Q: What does GGA-PBE give for w-BN [P6_3mc, no. 186]?
A: The lowest optical phonon at the zone centre (negative if imaginary) is 472.5 cm⁻¹, the mean electronic relative permittivity is 4.614, the long-wavelength refractive index (mean over directions) is 2.148 and the birefringence (extraordinary less ordinary index) is 0.037.
In experiments on BN (F-43m), the electronic permittivity is 4.5. In experiments on BN (hexagonal layered (hBN), P63/mmc), the size of the birefringence is 0.9 (single crystal, at 250 nm, optically negative, imaging spectroscopic ellipsometry). In experiments on BN (phase not stated), the refractive index is 2.117 (at 589 nm, cation coordination 4, mean if anisotropic).

Q: What does PET-OMat-S (machine-learned potential) give for Ga4ZnAu [Pmn2_1, no. 31]?
A: The lowest optical phonon at the zone centre (negative if imaginary) is -25.71 cm⁻¹.

Task: estimate the r²SCAN result for AlGaIn2Sb4 [P-4m2, no. 115].
Answer: lowest optical phonon at the zone centre (negative if imaginary) 40.00 cm⁻¹

Q: What does GGA-PBEsol give for ZrHfO4 [P-4m2, no. 115] (+1.6% [110] uniaxial strain)?
A: The lowest optical phonon at the zone centre (negative if imaginary) is 77.59 cm⁻¹, the mean electronic relative permittivity is 5.374 and the long-wavelength refractive index (mean over directions) is 2.318.

Task: estimate the GGA-PBE result for GeSSe [Cc, no. 9].
Answer: lowest optical phonon at the zone centre (negative if imaginary) 58.47 cm⁻¹

Task: estimate the MACE-MPA-0+D3(BJ) (machine-learned potential) result for Ta2ScLaO8 [C2, no. 5].
Answer: lowest optical phonon at the zone centre (negative if imaginary) 75.75 cm⁻¹

Q: What does PBE+D3 give for Li2S [Fm-3m] (on the lattice of Li2Se)?
A: The lowest optical phonon at the zone centre (negative if imaginary) is 261.5 cm⁻¹.

Task: estimate the GGA-PBEsol result for LiSi [Fd-3m, no. 227] (remark: doubtful).
Answer: lowest optical phonon at the zone centre (negative if imaginary) -51.56 cm⁻¹